PbGeO$_{4}$ (space group No. 65) by PBE → ρ$_{calc}$ 7.821 g cm⁻³, average nearest-neighbour interatomic distance 1.972 Å, cell length a 6.707 Å, b lattice parameter 6.851 Å, lattice constant c 3.178 Å, mean Pb-site bond distance (CN = 6) 2.178 Å
MnFe$_{7}$ (space group No. 65) by MEAM (force field) → average volume per atom 11.8 Å3/atom
TiNbC (space group No. 156) by SevenNet-0 (machine-learned potential) (remark: without LO-TO splitting) → highest-frequency Γ mode without LO–TO splitting 558 1/cm
Ti3NiSi4 (space group Pm), +0.75% uniaxial strain along [001] by MACE-MPA-0 (machine-learned potential) → average volume per atom 14.0 Å3/atom
LaIrGe (space group No. 109) by r2SCAN → average volume per atom 22.7 Å3/atom
2H-Au, +3.6% shear deformation between [1$\bar{1}$00] and [0001] by PBEsol → average DOS within approximately ±0.2 eV of the Fermi level 0.314 states/eV per atom, average Fermi velocity 12.55 10⁵ m/s
Ta2MoLi (space group Fm-3m) by PET-OMAD-S (machine-learned potential) → bulk modulus K 168 GPa
KNaO (space group No. 216) by WC (remark: without LO-TO splitting) → highest-frequency Γ mode without LO–TO splitting 258 1/cm
HgGeCl$_{6}$, 2D sheet by PBE+SOC → calculated E$_{g}$^dir 2.562 eV
CdZn$_{3}$Se$_{4}$ (space group No. 6) by PBE → calculated E$_{g}$^dir 1.027 eV; vs experiment: CdZn3Se4 (alloy, F-43m): band gap = 2.46 eV (film, 15 K, photoluminescence)
YScIn$_{2}$N$_{4}$ (space group No. 8), +4.5% shear deformation between [001] and [010] by r2SCAN (remark: doubtful) → hole effective mass m$_{h}$* harmonically averaged over directions 0.574 mₑ
NaLaTi$_{2}$O$_{6}$ (space group No. 38), -1.2% (010) biaxial strain by PBE (remark: doubtful) → electron effective mass 0.58 mₑ
orthorhombic TiNiSi, -1.5% (001) biaxial strain by CHGNet 0.3.0 (machine-learned potential) → average volume per atom 13.2 Å3/atom; vs experiment: unstrained TiNiSi (Pnma): volume = 13.19 Å³/atom (diffraction)
IrNiGeSi (space group Pmc21), -1% uniaxial strain along [010] by PBEsol → calculated bandgap 0.00 eV
KNi$_{2}$PBr (space group No. 107), at 1 GPa by PBE → change in cell volume -2.314 %
WMoTe4, sheet, +2.4% biaxial strain in its plane by HSE03 → calculated bandgap 1.27 eV
WTiO$_{4}$ (space group No. 65), (010) biaxial strain, ε$_{∥}$ = +3%, ε$_{⊥}$ = 0 by CHGNet 0.3.0 (machine-learned potential) (remark: doubtful: it relaxed to a cell whose proportions differ from the given one's by over 8%) → strain energy 23.87 meV atom⁻¹, average in-plane stress (σ$_{xx}$ + σ$_{yy}$)/2 (tensile > 0) 11.13 GPa
LaY$_{4}$N$_{5}$ (space group No. 166), -1% (0001) biaxial strain by PBE → minimum optical phonon frequency ω$_{min}$ at the Γ point (imaginary modes negative) -44.05 1/cm
Rb$_{5}$AuSe$_{3}$ (space group No. 189) by r2SCAN+D3(BJ) → electron effective mass 0.30 mₑ
Rb$_{2}$Mg$_{2}$SbBi (space group No. 99), uniaxially strained by +2% along [001] by r2SCAN+rVV10 → calculated E$_{g}$^dir 1.032 eV
Ga$_{2}$NAs (space group No. 156), +1.5% shear deformation between [11$\bar{2}$0] and [1$\bar{1}$00] by PBE (remark: doubtful) → strain energy 0.075 meV atom⁻¹
MoSnSe$_{4}$ (space group No. 10) by LDA → average volume per atom 22.2 Å3/atom
δ2-MoN, -4.5% uniaxial deformation along [1$\bar{1}$00], cell otherwise fixed by PBE (remark: without LO-TO splitting) → highest-frequency Γ mode without LO–TO splitting 657 1/cm
yavapaiite-type BaMoP$_{2}$O$_{8}$, +0.8% (001) biaxial strain by PBEsol (remark: doubtful) → average DOS within approximately ±0.4 eV of the Fermi level 0.240 states/eV per atom, spin polarization around the Fermi energy 99.04 %